Calculated properties

Ti$_{5}$Se$_{4}$ (No. 87), under 7.5 GPa pressure / PET-OMat-S (machine-learned potential) / atomic volume: 17 Å³/atom
anticotunnite lithium oxide, +0.75% strain applied along the [001] axis / PBEsol / atomic volume: 8 Å³/atom; vs experiment: unstrained Li2O (Fm-3m): volume 8.18 Å³/atom (diffraction)
rubidium hexafluoroscandate (No. 225) / rSCAN / atomic volume: 20 Å³/atom
ordered Cs$_{1.5}$Na$_{1.5}$As (No. 156) / SG4 / atomic volume: 38 Å³/atom
AgAuZnSiSe$_{4}$ (No. 82) / PBEsol / atomic volume: 23 Å³/atom
Na$_{2}$AgF$_{3}$ (No. 164) / PET-MAD-S 1.6+D3(BJ) (machine-learned potential) / atomic volume: 13 Å³/atom
magnesium cyanamide (No. 166), -1% strain applied along the [0001] axis / TM / atomic volume: 11 Å³/atom
C$_{6}$H$_{8}$N$_{2}$O$_{2}$ (No. 14), +2% (010) biaxial strain / PET-OMAD-S+D3(BJ) (machine-learned potential) / atomic volume: 8 Å³/atom; vs experiment: unstrained C6H8N2O2 (P21/c): volume 9.31 Å³/atom (293 K, diffraction)